intermetallic BaEu5Ca2Mg4 (space group I4/mmm) was studied in r2SCAN, where its computed band gap equals 0.00 eV. Zr2S3Se (space group P3m1) (on the lattice of Mo2S3Se) was studied in HSE06+D3(BJ), where its computed band gap equals 0.00 eV. In the lab, Zn0.75Mg0.25S (alloy, P63mc) shows a band gap of 3.95 eV (film, 300 K, optical transmission). Within SCAN, MgZn3S4 (space group P-43m) (-4.5% biaxial strain in the (001) plane, other dimensions held) is found to have a computed band gap of 3.32 eV. β-CN2Sr was studied in WC, where its computed band gap equals 3.36 eV. Measurements on AgGaS2 (I-42d) find a band gap of 2.73 eV (direct). chalcopyrite AgGaS2 was studied in PBEsol, where its computed band gap equals 0.93 eV. inverse spinel Mg2O4Sn (space group Imma) was studied in HSE06, where its computed band gap equals 4.48 eV. LaPtGa3 (space group Fmm2) was studied in PBEsol, where its computed band gap equals 0.00 eV. Within HSE06, La2Ga2AlAs5 (space group I-4m2) is found to have a computed band gap of 0.46 eV. Within HSE06, zirconium niobium molybdenum carbide (Zr2NbMoC3) (space group R3m) (same cell size and shape as Ta2NbMoC3) is found to have a computed band gap of 0.00 eV. intermetallic MgTiPdIn (space group P4mm) was studied in HSEsol, where its computed band gap equals 0.00 eV. In2PbGeI4Br2 (space group Cm) was studied in PBEsol, where its computed band gap equals 1.24 eV. tetragonal O3PbTi (space group P4mm) was studied in r²SCANh, where its computed band gap equals 2.88 eV.